compound & space group & experimental value & functional & volume [Å³/atom] \\
\hline
Fe4 Pd5 & I4/mmm & - & DFT-r2SCAN & 13.9 \\
Ge1 O8 Zr3 & I$\bar{4}$2m & volume 10.91 Å³/atom (diffraction) & DFT-r2SCAN & 11.0 \\